MgGe$_{2}$Sb$_{2}$Se$_{2}$ (R$\bar{3}$m, #166); r2SCAN+rVV10; theoretical density: 4.95 g/cm3; energy relative to the most stable decomposition products: 70 meV/atom; energy of cohesion: 3.42 eV per atom
Zn$_{6}$Mn$_{5}$Ge$_{3}$N$_{14}$ (R3, #146); r²SCAN; max. atomic moment: 3.10 μB; J$_{s}$: 0.62 T; absolute spin polarisation at the Fermi level: 100 %; E(lowest non-FM order) − E(FM): 23 meV per magnetic atom
Cs$_{2}$CdTiO$_{4}$ (Pca2$_{1}$, #29); r2SCAN+U; formation energy from the elements: -2.3 eV per atom
Mg$_{4}$BiSb$_{2}$Te (R$\bar{3}$m, #166); optB86b-vdW; formation energy from the elements: -0.4 eV per atom
beta-MoGe$_{2}$ (I4/mmm, #139); Boltzmann transport with scattering in proportion to the density of states (r2SCAN's bands fitted to HSE06's, with spin-orbit coupling); undoped Seebeck coefficient at 600 K (scattering rate proportional to the DOS): 20 μV/K; Seebeck coefficient at 600 K and an electron concentration of 10²⁰ cm⁻³ with a scattering rate proportional to the density of states: 23 μV/K; S (p = 10²⁰ cm⁻³, T = 600 K, τ⁻¹ ∝ DOS): 17 μV/K
K6Mg3As4S12 (I-43d), temperature: 300; Boltzmann equation in PET-MAD, on a structure that the potential relaxed and DFT didn't; mode-averaged relative phonon linewidth ⟨Γ/ω⟩ (MLFF + BTE, 300 K): 20.03 %
BaGa3AlThN6 (P1), compare: mixture; DFT-LDA; volume V calculated within the local density approximation (LDA): 13.52 Å³/atom; energy of formation ΔE$_{f}$ (DFT-LDA): -1.062 eV per atom
ZrNi2B2C (I4/mmm); r²SCAN; theoretical density: 6.66 g/cm3; energy relative to the most stable decomposition products: 91 meV/atom; energy of cohesion: 6.32 eV per atom; density of states at the Fermi level: 0.68 per eV per atom
W$_{2}$IrB$_{6}$(110) slab (Cmcm, #63); r²SCAN; γ$_{surf}$: 3.2 J/m2
(NO)(B2F7) (P21), (120) surface; r2SCAN+rVV10; γ$_{surf}$: 0.2 J/m2
InAlO$_{3}$ (P6$_{3}$/mmc, #194), temperature: 300; r²SCAN; LTC in the direction of easiest heat flow at 300 K from the phonon Boltzmann equation at the r2SCAN level: 30.16 W/m-K; mean κ$_{lat}$ at 300 K with no phonon–isotope scattering (r2SCAN phonon BTE): 28.93 W/m-K; 4ph scattering rate Γ$_{4ph}$ normalised by the total rate for heat-carrying modes at 300 K (BTE with r2SCAN force constants): 2.7 %; Λ at κ$_{cum}$/κ$_{L}$ = 0.5 (r2SCAN phonon BTE, 300 K): 101.5 nm; κ$_{L}$ along a at 300 K (BTE, r2SCAN): 30.16 W/m-K; b-axis lattice thermal conductivity at 300 K from the Boltzmann transport equation with r2SCAN: 30.16 W/m-K
CaNi2As2 (I4/mmm); r²SCAN; ρ$_{ph}$(300 K) along the best-conducting direction (r2SCAN): 17.42 μΩ-cm; resistivity anisotropy ρ$_{max}$/ρ$_{min}$ (r2SCAN): 1.89; phonon-limited resistivity at 77 K from the Ziman formula (r2SCAN): 5.00 μΩ-cm; temperature coefficient of the phonon-limited resistivity at 300 K in r2SCAN: 0.350 % per K; τ$_{Drude}$ (300 K, r2SCAN): 8.2 fs; unscreened plasma frequency ω$_{p}$ from the r²SCAN functional: 4.85 eV [experiment: plasma energy = 4.34 eV (single crystal, in the basal plane, 300 K, ab-plane reflectance)]